Task: estimate the HSE06@PBE result for SnO (stannous oxide) (space group Cmc2<sub>1</sub>, #36) (at 0.5 GPa).
Answer: calculated E<sub>g</sub> (direct) 2.232 eV
As measured, SnO (P4/nmm) at ambient pressure has a smallest direct gap of 2.27 eV.

Q: What does PBEsol give for Ba<sub>2</sub>ZrSnO<sub>6</sub> (space group P4/mmm, #123)?
A: The calculated E<sub>g</sub> (direct) is 3.577 eV.
In experiments on BaZr0.5Sn0.5O3 (alloy, Pm-3m), the band gap is 4.2 eV (UV-vis diffuse reflectance at room temperature).

Task: estimate the HSE06@PBE result for ordered Al<sub>1.5</sub>Ga<sub>0.5</sub>O<sub>3</sub> (space group Cm, #8) (-1.5% biaxial strain in the (010) plane).
Answer: calculated E<sub>g</sub> (direct) 6.128 eV
Experiment gives Al1.5Ga0.5O3 (alloy, R-3c) a band gap of 7.88 eV (film, XPS energy-loss onset).

Q: What does HSE06@PBE give for Cd5ZnS3Se3 (space group P3m1) (+1% biaxial strain in the (0001) plane, other dimensions held)?
A: The calculated E<sub>g</sub> (direct) is 1.473 eV.

Task: estimate the PBE0 result for ordered Sn<sub>0.125</sub>Ge<sub>0.125</sub>Si<sub>0.75</sub> (space group P-42m, #111).
Answer: calculated E<sub>g</sub> (direct) 1.441 eV

Task: estimate the PBE result for MgGa<sub>2</sub>O<sub>4</sub> (magnesium gallium oxide) (space group R3m, #160).
Answer: calculated E<sub>g</sub> (direct) 2.367 eV

Q: What does HSE06@PBE give for a sheet of MgI<sub>2</sub> (magnesium diiodide)?
A: The calculated E<sub>g</sub> (direct) is 5.101 eV.

Q: What does GW (G₀W₀@PBE) give for anatase TiO2 (space group I41/amd) (+2.4% biaxial strain in the (001) plane)?
A: The calculated E<sub>g</sub> (direct) is 3.697 eV.
When unstrained TiO2 (anatase, I41/amd) is measured, the smallest direct gap is 3.5 eV.

Task: estimate the PBEsol result for ordered W<sub>0.5</sub>Mo<sub>0.5</sub>Se<sub>2</sub> (space group P-3m1, #164).
Answer: calculated E<sub>g</sub> (direct) 1.274 eV
Experiment gives W0.5Mo0.5Se2 (alloy, P63/mmc) a smallest direct gap of 1.56 eV (optical absorption at room temperature).

Task: estimate the GW (G₀W₀@PBE) result for HfSi<sub>5</sub>C<sub>6</sub> (space group P3m1, #156).
Answer: calculated E<sub>g</sub> (direct) 1.742 eV

Q: What does PBE0 give for BaTiO3 (space group Amm2) (+1% biaxial strain in the (001) plane)?
A: The calculated E<sub>g</sub> (direct) is 4.671 eV.
Measurements on unstrained BaTiO3 (tetragonal, P4mm) find a smallest direct gap of 3.05 eV (single crystal, 298 K, from k^2 extrapolation, optical absorption edge).

Task: estimate the LDA (VWN) result for w-boron nitride (space group P6<sub>3</sub>mc, #186) (-2.4% uniaxial strain along [11-20]).
Answer: calculated E<sub>g</sub> (direct) 7.932 eV
In the lab, BN (hexagonal (h-BN), P63/mmc) shows a smallest direct gap of 6.45 eV (film, doped, 300 K, photocurrent excitation spectroscopy).

Task: estimate the r2SCAN+rVV10 result for brannerite-type cadmium metavanadate.
Answer: calculated E<sub>g</sub> (direct) 2.502 eV

Task: estimate the GW (G₀W₀@LDA) result for GaAl<sub>2</sub>N<sub>3</sub> (space group P3m1, #156).
Answer: calculated E<sub>g</sub> (direct) 4.225 eV
In experiments on GaAl2N3 (alloy, P63mc), the band gap is 4.87 eV (film, optical transmittance and reflectance).

Q: What does HSE06 give for In3GaN4 (space group P3m1) (-1.6% uniaxial strain along [0001])?
A: The calculated E<sub>g</sub> (direct) is 0.929 eV.

Task: estimate the PBEsol result for a sheet of CdI2.
Answer: calculated E<sub>g</sub> (direct) 2.657 eV

Task: estimate the HSE06 result for Zr5SSe9 (space group P3m1).
Answer: calculated E<sub>g</sub> (direct) 1.529 eV

Q: What does r2SCAN+rVV10 give for PbSiP2 (space group P3m1) (+1.6% biaxial strain in the (0001) plane)?
A: The calculated E<sub>g</sub> (direct) is 1.057 eV.

Q: What does PBEsol give for ordered Cd<sub>0.2</sub>Zn<sub>0.8</sub>Se (space group I-4m2, #119)?
A: The calculated E<sub>g</sub> (direct) is 0.987 eV.
In experiments on Cd0.2Zn0.8Se (alloy, zincblende, F-43m), the band gap is 2.37 eV (film, 300 K, spectroscopic ellipsometry).

Task: estimate the PBE+D3(BJ) result for Mo<sub>4</sub>S<sub>3</sub>Se<sub>4</sub>Te (space group Pm, #6) (-1% uniaxial strain along [010]).
Answer: calculated E<sub>g</sub> (direct) 1.079 eV

Task: estimate the PBE0 result for Cd<sub>3</sub>HgSeSTe<sub>2</sub> (space group P3m1, #156).
Answer: calculated E<sub>g</sub> (direct) 1.140 eV

Q: What does HSE06 give for a sheet of ZrPb3S8?
A: The calculated E<sub>g</sub> (direct) is 1.102 eV.

Q: What does PBE0@PBE give for 4H-SiC (space group P63mc) (at 10 GPa)?
A: The calculated E<sub>g</sub> (direct) is 5.101 eV.
In experiments on SiC (cubic, F-43m) at ambient pressure, the smallest direct gap is 6.0 eV (300 K).

Q: What does optB88-vdW give for Ge2BiAsTe5 (space group P3m1)?
A: The calculated E<sub>g</sub> (direct) is 0.344 eV.